First-principles data

compound, symmetry, case, functional, remark, result, measured
Sc2CrMoN5, P3m1, -, r2SCAN, -, energy above competing phases 66 meV/atom; cohesive energy 5.83 eV/atom, -
TiBO3 (titanium borate), "C2/c, #15", -, r2SCAN, -, lead of the best altermagnetic order over the best other -17.8 meV per magnetic atom, -
Co2IrSb, I-4m2, -, r2SCAN, -, formation energy 0.13 eV per atom, -
La1 Rh4 Si4, "I4/m, #87", -, r2SCAN, -, formation energy -0.81 eV per atom, -
Si3PCl, Pmn21, -, r2SCAN+rVV10, -, net magnetic moment 0.00 μB per atom, -
chalcopyrite silver aluminium sulfide, -, -, r2SCANh, -, theoretical least direct gap 3.20 eV; theoretical band gap with spin-orbit coupling 3.17 eV; density 3.89 g/cm³; energy above competing phases -87 meV/atom, "band gap 3.13 eV (chalcopyrite), band gap 3.13 eV (single crystal, room-temperature gap), density 3.94 g/cm³ (chalcopyrite)"
MgPdBi2, Amm2, -, r2SCAN+rVV10, -, volume 23.2 Å³ per atom, -
Al4 Fe2 Ni1 Pd1, "R-3m, #166", -, r2SCAN+rVV10, -, density 6.41 g/cm³; energy above competing phases 47 meV/atom; cohesive energy 4.75 eV/atom; states at Fermi level 0.45 per eV per atom, -
Bi2 Pd1 Sr1, "P21/m, #11", no spin, r2SCAN, -, formation energy -0.65 eV per atom, -
Ca2 Li1 Mn2 P3, "P63/mmc, #194", -, r2SCAN, -, volume 19.5 Å³ per atom, -
Cu2 In2 Mn1 O6 Zn1, "Pm, #6", start: r²SCAN+U, DFT (r2SCAN+U), -, band gap of the r2SCAN+U run from which G0W0 starts 0.71 eV, -
Bi1 Cr1 Ti5 V1, "Pmm2, #25", -, r2SCAN, -, largest atomic moment 2.91 μB; magnetisation 0.00 T; size of the spin polarisation at Fermi level 0.00 %, -
Ba3 Ge2 Pb2 Sn2, "P-1, #2", -, r2SCAN+rVV10, -, formation energy -0.63 eV per atom, -
As4 Nb2 Sr3, "C2/c, #15", -, r2SCAN, -, net magnetic moment 0.20 μB per atom, -
Br1 Fe1 H1 O1, "C2/m, #12", -, r2SCAN+U+rVV10, -, theoretical least direct gap 3.39 eV, -
Ge1 Ru3, "P21, #4", -, r2SCAN, -, volume 13.9 Å³ per atom, -
As1 Bi1 Fe2 O6, "Cmc21, #36", -, r2SCAN+U, -, bulk modulus 61 GPa, -
AuIrO2, R-3m, (10-17) surface, r2SCAN, may be polar, surface energy 1.03 J/m², -
La2 Pb5 Pd3, "Cmc21, #36", -, r2SCAN, -, formation energy -0.61 eV per atom, -
ximengite (bismuth phosphate), -, -, r2SCAN, -, net magnetic moment 0.00 μB per atom, -
Hf1 Os2 Si1, "Fm-3m, #225", -, r2SCAN, -, net magnetic moment 0.00 μB per atom, -
Co6Pd3C, Fmmm, -, r2SCAN, the magnetic order is undecided, net magnetic moment 0.00 μB per atom, -
Ge2 Hf1 N4, "P63/mmc, #194", -, r2SCAN, -, theoretical least direct gap 1.91 eV, -
NbMn2C2, R-3m, "double counting: fixed, bands: pbesol, kelvin: 600", "PBEsol+DMFT at 600 K with a fixed double counting, paramagnetic", -, paramagnet's gap by DMFT 0.0 eV; paramagnet's largest lasting local moment along one axis by DMFT 1.84 μB; largest instantaneous local moment along one axis by DMFT 2.59 μB, -